Calculated properties

NbWMoSi6 (Fmm2), (100) surface, 6.8 Å film by r²SCAN → work function 4.1 eV
Co, (111) film, about 8 Å thick by GGA-PBE → lattice constant a 2.496 Å, mean distance to the nearest neighbour 2.425 Å, height between the outermost atoms 5.990 Å
triclinic MgZnGeSiN₄ (P1) by GGA-PBE → hole mass (harmonic mean over directions) 1.317 m_e, energy of mixing from Mg2GeSiN4 and Zn2GeSiN4 in the Pc structure -3.688 meV/atom
body-centered cubic Sr, (001) surface plane, 21.0 Å thick film by LDA → calculated band gap 0.0 eV; vs experiment: bulk Sr (Fm-3m): band gap 0 eV (a metal, no gap)
fluorite-type LaH₂, Hᵢ× center, 48-atom supercell, H-rich conditions by GGA-PBEsol → formation energy -0.6 eV
C15 TaV2 (Fd-3m), neutral V vacancy, 24-atom cell by GGA-PBEsol → density of states within about 0.4 eV of the Fermi level 1.149 states/eV per atom
rhombohedral ordered In₁.₅Al₀.₅S₃ (R3), Hg_In center (site 1 of 3), on 1 of 9 sublattice sites by r²SCAN (remark: doubtful) → mean distance from the doped site to its 6 nearest neighbours 2.928 Å
rhombohedral ordered In₀.₅Al₁.₅O₃ (R3), Cd_Al center (site 2 of 3), on 1 of 12 sublattice sites by r2SCAN+D3(BJ) → net spin moment of the cell 1 μB, largest spin moment on one atom 0.085 μB
cubic Li-Mg-Tl compound Li₂MgTl (Fm3̄m), (110) surface plane, 7.1 Å thick film by optB86b-vdW (remark: doubtful: it includes the strain energy of another functional's geometry) → surface energy 0.7 J/m²
monoclinic InGa₂Al₃As₂P₄ (Cm) by LDA → hole mass (harmonic mean over directions) 0.259 m_e
Nb2CAs MAX phase (P63/mmc) by GGA-PBEsol → density of states within about 0.4 eV of the Fermi level 0.355 states/eV per atom
tin oxide (SnO), V_Sn× center in a sheet, supercell of 36 atoms by GGA-PBE → height between the outermost atoms 2.429 Å, mean outward shift of the defect site's first shell of neighbours 0.294 Å, largest shift of a host atom 0.298 Å
monoclinic ordered PbS₀.₄Se₀.₆ (C2/m), V_S× center, 30-atom cell, chemical potentials of the pure elements by MACE-MPA-0 (machine-learned potential) → formation energy 1.9 eV
rhombohedral Co-Pd compound CoPd (R3̄m), (101̄0) surface plane, 6.2 Å thick film by GGA-PBE → mean distance to the nearest neighbour 2.486 Å, distance between the film's outermost nuclei 5.114 Å, shortest distance between two atoms 2.382 Å
cubic scandium iridium silicide (Sc₄Ir₇Si₆) (Im3̄m), Hf_Sc center, on 1 of 8 sublattice sites by LDA → density of states within about 0.4 eV of the Fermi level 0.426 states/eV per atom
trigonal GaAl₂P₂As (P3m1), (112̄0) surface plane, 3.9 Å thick film by GGA-PBEsol → electron affinity 3.8 eV
In3Ga2P5 (I-4m2) by GGA-PBE → formation energy -0.3 eV per atom
monoclinic calcium cadmium chloride (CaCdCl₄) (C2/m), nanosheet, 2-layer-thick film by PBE+D3 → ionization energy 7.9 eV
rhombohedral HgZnSSe (R3m), (112̄0) surface plane, 6.1 Å thick film by HSE06@PBE → ionization energy 6.3 eV
triclinic magnesium cadmium zinc sulfide (MgCd₃Zn₂S₆) (P1), V_Cd× center (site 3 of 3), supercell of 24 atoms by PBE+D3(BJ) (remark: doubtful: the moment doesn't fit the electron count, so bands are partly filled on this k-mesh) → calculated widest gap near the Fermi level 1.653 eV, calculated gap between filled and empty levels 0.000 eV
rhombohedral HfNbCN (R3m) by r²SCAN → lattice constant a 3.182 Å, lattice constant c 15.70 Å
ε-Ti₂N, (100) surface plane, 9.9 Å thick film by GGA-PBEsol → work function 2.5 eV
TiNbInC (P-6m2), (11-20) surface, 4.7 Å film by GGA-PBE (remark: doubtful) → density of states within about 0.2 eV of the Fermi level 0.563 states/eV per atom
B1 NbC by GGA-PBEsol → lattice constant a 4.450 Å, density 7.909 g/cm³, mean distance to the nearest neighbour 2.225 Å, mean distance from Nb to its 6 nearest neighbours 2.225 Å; vs experiment: a = 4.462 Å (cubic, X-ray diffraction), density 7.82 g/cm³ (face-centred cubic)
MoSi2-type Ti₂Zn (I4/mmm), V_Ti× center, supercell of 27 atoms by GGA-PBE → mean outward shift of the defect site's first shell of neighbours -0.059 Å, largest shift of a host atom 0.235 Å
tetragonal manganese oxide (Mn₃O₄) (I4₁/amd) by GGA-PBEsol → largest spin moment on one atom 4.029 μB; vs experiment: ordered moment 3.25 μB (hausmannite, for Mn, 4.7 K, octahedral B' site)
rhombohedral ordered Sn₀.₁₂₅Si₀.₈₇₅ (R3m), V_Sn× center, supercell of 32 atoms by WC (remark: doubtful: the moment doesn't fit the electron count, so bands are partly filled on this k-mesh) → net spin moment of the cell 0.815 μB, largest spin moment on one atom 0.060 μB
trigonal InAlNSb (P3m1) by r2SCAN+D3(BJ) → density of states within about 0.2 eV of the Fermi level 0.201 states/eV per atom
tetragonal barium strontium copper oxide (BaSrCu₄O₄) (I4̄m2) by PBEsol+U → electron effective mass 0.53 electron masses
monoclinic gallium scandium oxide (GaScO₃) (Cm), V_O× center (next to 1 Ga and 3 Sc), 30-atom cell, chemical potentials of the pure elements by GGA-PBE → formation energy 5.5 eV
VWSi4 (Cmmm), (010) surface, 7.8 Å film by GGA-PBEsol → work function 4.4 eV
trigonal ZrSnS₂Se₂ (P3m1), Zr_Sn× center, 24-atom cell, chemical potentials of the pure elements by PET-OMat-S+D3(BJ) (machine-learned potential) → formation energy -2.7 eV